Simulation summary

## (001)-oriented YPt5Si surface (space group P4/mmm)
RPBE results
remark: on (001), nearest to Pt and Si
dissociative adsorption barrier of gas-phase CO2 (RPBE): 0.86 eV
transition-state energy ETS for dissociative adsorption of CO2 with the RPBE functional: 0.86 eV
DFT-RPBE energy of side-by-side CO2 dissociation products: 0.42 eV

## zircon-type ScVO4 (space group I41/amd)
G0W0@r²SCAN results
smallest direct quasiparticle gap from G0W0 on top of r2SCAN: 4.68 eV
lowest direct bandgap relative to the fundamental bandgap (one-shot GW from r2SCAN): 0.00 eV
expt.: optical gap = 3.49 eV (77 K, lowest band of the luminescence excitation spectrum)

## cubic perovskite RbPaO3
r²SCAN+rVV10 results
theoretical density: 7.26 g/cm^3
energy relative to competing phases: -160 meV per atom
energy of cohesion: 6.64 eV per atom

## KLa8AlTi3Ta8O40 (space group P-1)
r2SCAN meta-GGA results
bulk modulus B0: 42 GPa

## Ba3(O2)4 (space group Fmmm)
r2SCAN meta-GGA results
E_f: -1.62 eV per atom

## ZnBePN3 (space group Cc)
DD-r²SCANH with spin-orbit coupling results
theoretical band-gap energy: 6.41 eV

## ScHf2In2N2 (space group P-3m1), spin-restricted
r2SCAN meta-GGA results
V/N: 16.5 Å³/atom

## Ag2MnTeO6 (space group P-31c)
r²SCAN+U results
theoretical band-gap energy: 1.06 eV

## Hf3RuSi3 (space group Cmcm)
r2SCAN meta-GGA results
average energy of a set of vacancies: 2.46 eV

## CsTlMgSnO4 (space group R3), ion: Mn2+
r²SCAN+U, scaled to measurement results
photoluminescence (PL) emission energy of divalent manganese from r2SCAN with a Hubbard U correction: 2.42 eV

## wurtzite AlAs (space group P63mc)
r²SCAN+rVV10 results
E_f: -0.60 eV per atom
expt.: AlAs (F-43m): formation enthalpy = -29 kcal/mol

## Bi2MgO4 (space group P42/mbc)
r²SCAN+rVV10 results
net spin moment: 0.00 Bohr magnetons per atom

## Hf2SiN4 (space group Fd-3m)
r2SCAN meta-GGA results
V/N: 11.5 Å³/atom

## KSc5O2 (space group P-6m2)
a learned potential, on slabs that it relaxed and DFT didn't results
fractional contribution of the dominant facet family to the Wulff surface area, using MLFF-relaxed rather than DFT-relaxed slabs: 64 %
Wulff shape elongation (MLIP-relaxed slabs, no DFT relaxation): 1
Wulff shape sphericity (MLIP-relaxed slabs, no DFT relaxation): 0.72

## Y3BiO6 (space group R-3)
r2SCAN meta-GGA results
remark: without LO-TO splitting
maximum zone-center phonon frequency (no LO-TO splitting): 610 cm^-1

## ordered K0.75Li0.25MgTeCl (space group P-43m)
r²SCAN+rVV10 results
E_f: -1.59 eV per atom

## V5B2HS (space group I4/mcm)
r2SCAN meta-GGA results
theoretical density: 5.94 g/cm^3
energy of cohesion: 5.33 eV per atom
total DOS at the Fermi energy: 0.507 per eV per atom

## (110)-oriented TaIrSi surface (space group F-43m)
r2SCAN meta-GGA results
workfunction: 4.40 eV

## CsAl7O2N6 (space group I-4m2)
HSE06 hybrid DFT results
theoretical smallest valence-to-conduction band separation at the same k-point: 4.62 eV

## ScZr2Ni2 (space group C2/m)
r2SCAN meta-GGA results
net spin moment: 0.00 Bohr magnetons per atom

## Sc2Ta3Ge4 (space group Pnma)
r2SCAN meta-GGA results
bulk modulus B0: 154 GPa

## AgCu2O4 (space group P21/c), (11-1) surface
r2SCAN meta-GGA results
workfunction: 6.24 eV

## CuHg2PCl2 (space group Fdd2)
HSE06 hybrid DFT results
E_f: -0.50 eV per atom

## Y5ZrAl3Si6 (space group Cmmm)
r2SCAN meta-GGA results
theoretical density: 4.42 g/cm^3
energy relative to competing phases: 40 meV per atom
energy of cohesion: 5.08 eV per atom
total DOS at the Fermi energy: 0.35 per eV per atom